| Formula | Space group | System | Theory | Remark | Result | experiment |
|---|---|---|---|---|---|---|
| TeO2 (tellurium dioxide) | Fdd2 | - | hybrid DFT (HSE06) | doubtful: two programs disagree under PBEsol | cell length c 4.556 Å | - |
| BiVO4 (bismuth vanadate) | Pbcn | - | PET-OMat-S (machine-learned potential) | - | mean atomic volume 13.8 Å3/atom | volume = 13.44 Å³/atom (diffraction) |
| Mg5Zn2O7 | I4/mmm | at 2.5 GPa | hybrid DFT (HSE06) | - | theoretical lowest direct bandgap 5.409 eV | - |
| ScBi2S4Br | C2/m | - | PET-MAD-S 1.6 (machine-learned potential) | - | bulk modulus 31 GPa | - |
| MgNi2Al intermetallic | Fm-3m | - | DFT (r2SCAN) | - | electron mean free path at 300 K 19.91 nm | - |
| Cs2CoS2F | P-3m1 | +2.25% uniaxial strain along [0001] | DFT (r2SCAN) | - | theoretical E_gap 1.35 eV | - |
| KAgNaIrH6 | F-43m | - | RPA@r²SCAN | - | ΔHf -0.13 eV atom⁻¹ | - |
| BiSb3Ge2O10 | P1 | - | DFT (r2SCAN) | - | mean atomic volume 14.7 Å3/atom | - |
| CdScAlSe3Te | P1 | - | DFT (PBEsol) | - | static dielectric constant ε0 10.5 | - |
| Sc2RuNi | Fm-3m | - | SOGGA11 | - | D(E) averaged from about 0.2 eV below to about 0.2 eV above EF 0.462 states/eV per atom; ⟨vF⟩ 4.043 10⁵ m/s; Voigt–Reuss–Hill shear modulus 53.33 GPa; Young's modulus (Voigt–Reuss–Hill average) 139.1 GPa; elastic stiffness coefficient c11 190.6 GPa; elastic stiffness coefficient c12 82.60 GPa | - |
| CaZn2PBr3 | Pm | - | WC | doubtful | hole conductivity effective mass (directional harmonic mean) 2.194 m₀ | - |
| Ca6Ni3PdRh2 intermetallic | Immm | - | PET-OMat-S (machine-learned potential) | - | Voigt–Reuss–Hill shear modulus 14.85 GPa; Young's modulus (Voigt–Reuss–Hill average) 41.01 GPa; ω_max(Γ) of the simulation cell 225.0 1/cm; mixing enthalpy with respect to Fm-3m Ca2NiPd and Fm-3m Ca2NiRh 1.408 meV atom⁻¹; Hill-averaged Poisson ratio 0.381; longitudinal wave speed cL in a polycrystal 3.946 km s⁻¹ | - |